PBE+D3(BJ) run on ZnSn3O4 [I4mm] finished: effective mass of electrons = 0.33 m₀
PBE+D3(BJ) run on TiSSe [R3m] (remark: doubtful) finished: electronic DOS in a window of about ±0.2 eV centered on the Fermi energy = 0.298 states/eV per atom
PW91 run on MoB2 [P63/mmc] finished: volume per atom = 9.2 A^3/atom [expt.: MoB2 (P6/mmm): volume = 8.36 Å³/atom (diffraction)]
DFT (PBEsol) run on Sr2CaF6 [Immm], +2.4% biaxial strain in the (001) plane finished: ε(0) = 8.9
DFT (PBE) run on HoNiSi4 [I4/mcm] (remark: 4f levels left out) finished: theoretical lowest unoccupied minus highest occupied band energy on the Brillouin-zone sampling grid (can exceed the band gap, 0 if smaller than 0.1 eV) = 0.00 eV
DFT (PBE) run on SnPt4Se10, sheet, +2% biaxial strain in its plane finished: EA = 4.41 eV
rev-vdW-DF2 run on NaSbSeTe, two-dimensional crystal, uniaxially strained by -2.4% along a shortest lattice vector finished: EA = 4.49 eV
DFT (PBE) run on HgPSe2 [R-3m] finished: theoretical density = 7.232 g/cm3, mean nearest-neighbour distance = 2.743 angstrom, unit-cell parameter a = 3.859 angstrom, lattice constant c = 20.81 angstrom, ⟨d_NN⟩ (P site, 6-fold coordination) = 2.654 angstrom
r²SCAN+rVV10 run on InSbSeTe2 [R3m], keeping the BiSbSeTe2 lattice finished: theoretical direct band gap = 0.344 eV
LAK run on Pd2NiSi6 [P-3m1] finished: electronic DOS in a window of about ±0.2 eV centered on the Fermi energy = 0.308 states/eV per atom
DFT (PBE) run on antiperovskite Fe3GaC, ferromagnetic (111) sheets with alternating magnetization finished: magnetization M = 0.00 μ_B/atom
DFT-LDA run on TiNbAlC [P-3m1] finished: E_f = -0.70 eV/atom
r²SCAN+rVV10 run on TaWSi4 [Cmmm], keeping the VWSi4 lattice finished: electronic DOS in a window of about ±0.2 eV centered on the Fermi energy = 0.212 states/eV per atom
PET-MAD-S 1.6+D3(BJ) (machine-learned potential) run on W2MoS6 [P3m1], -1.5% biaxial strain parallel to (0001) finished: strain-induced change in total energy = 8.155 meV/atom, mean biaxial stress (tension positive) = -4.925 GPa
DFT (PBE) run on Li2ZnSnSe4 [I-4], (001)-plane biaxial strain: +2%, cell clamped out of plane finished: m_h* (harmonic average over directions) = 0.441 m₀, strain-induced change in total energy = 3.861 meV/atom, mean biaxial stress (tension positive) = 1.247 GPa
PET-MAD-S 1.6 (machine-learned potential) run on SnGeO4, sheet, +1.6% uniaxial strain along a shortest lattice vector, other dimensions held (remark: without LO-TO splitting) finished: highest-frequency Γ mode without LO–TO splitting = 623 cm^-1